First-principles data

Ni3Cu (P4/mmm)
functional: mBEEF
volume: 11 A^3/atom

hexagonal ZnS
functional: PET-MAD-S 1.6 (machine-learned potential)
volume: 20 A^3/atom
experiment: volume 19.81 Å³/atom (diffraction)

LaOs<sub>2</sub>Al<sub>2</sub>B (P4/mmm, No. 123)
functional: PET-OMat-S (machine-learned potential)
volume: 17 A^3/atom

WOCl<sub>4</sub> (I4, No. 79), biaxial ε<sub>∥</sub> = -0.5%, (001) plane
functional: rVV10
volume: 23 A^3/atom
experiment: unstrained WOCl4 (I4): volume 23.94 Å³/atom (diffraction)

Cs<sub>2</sub>VMnF<sub>6</sub> (Fm-3m, No. 225)
functional: r2SCAN meta-GGA
volume: 16 A^3/atom

Ag<sub>2</sub>Sc<sub>4</sub>BiAsSe<sub>4</sub> (C222, No. 21)
functional: MS0
volume: 29 A^3/atom

ZrSe<sub>3</sub> (P2<sub>1</sub>/m, No. 11), biaxial ε<sub>∥</sub> = -1.5%, (001) plane
functional: r²SCAN+D3(BJ)
volume: 23 A^3/atom
experiment: unstrained ZrSe3 (P21/m): volume 23.74 Å³/atom (diffraction)

TiTa3Si2 (Fmm2)
functional: r2SCAN meta-GGA
volume: 16 A^3/atom